crystal, symmetry, case, functional, remark, result, measured
FePtGa2, P4/mmm, on the lattice of FeNiGa2, PBEsol, -, net magnetic moment 0.00 μB per atom, -
Ti3NbAl2N2, P3m1, -, PET-MAD-S 1.6 (machine-learned potential), -, elastic constant C44 138.6 GPa; Poisson's ratio (Hill average) 0.192; longitudinal speed of sound in a polycrystal 7.799 km/s; transverse speed of sound in a polycrystal 4.817 km/s; elastic Debye temperature 666.4 K, -
trifluoroiodomethane (CIF3), Cmc2_1, +0.75% biaxial strain in the (010) plane, LDA, -, calculated smallest direct gap 3.416 eV, -
beta-oxygen, -, -, LDA+SOC, doubtful, hole mass (harmonic mean over directions) 3.845 m_e, -
TiPt5P, P4/mmm, +1% biaxial strain in the (001) plane, PBEsol, -, "density of states within about 0.2 eV of the Fermi level 0.642 states/eV per atom; energy relative to the unstrained cell 3.278 meV/atom; mean in-plane stress, positive in tension 3.245 GPa", -
CdZnSSe, R3m, on the lattice of MgZnSSe, HSE06@PBE, -, calculated band gap 2.31 eV, "Cd0.5Zn0.5S0.5Se0.5 (wurtzite, P63mc): band gap 2.45 eV (film, 300 K, optical transmission)"
Mg4Sn3S7, Imm2, -, r2SCANh, -, volume 20.9 Å³ per atom, -
niobium trialuminide (NbAl3), Pmm2, -, HSE06, -, density of states within about 0.2 eV of the Fermi level 0.232 states/eV per atom; mean Fermi velocity 5.245 10⁵ m/s, -
C8H8N4O2, P2_1/c, at 1 GPa, HSE06+D3, -, lattice constant a 6.524 Å; lattice constant b 3.837 Å; lattice constant c 15.07 Å; density 1.722 g/cm³; mean distance to the nearest neighbour 1.135 Å; shortest distance from H to its first shell of neighbours 1.006 Å, -
Co5Pt2Pd, R3m, no spin, PBEsol, -, lattice constant a 2.603 Å; lattice constant c 49.18 Å; density 13.66 g/cm³; mean distance to the nearest neighbour 2.473 Å, -
Ge2SeTe, Cm, -, HSEsol, doubtful: it includes the strain energy of another functional's geometry, energy relative to the R3m order with 40% unlike pairs 17.46 meV/atom, -
In4Pb, P-3m1, -, r²SCAN, -, density of states within about 0.2 eV of the Fermi level 0.435 states/eV per atom, -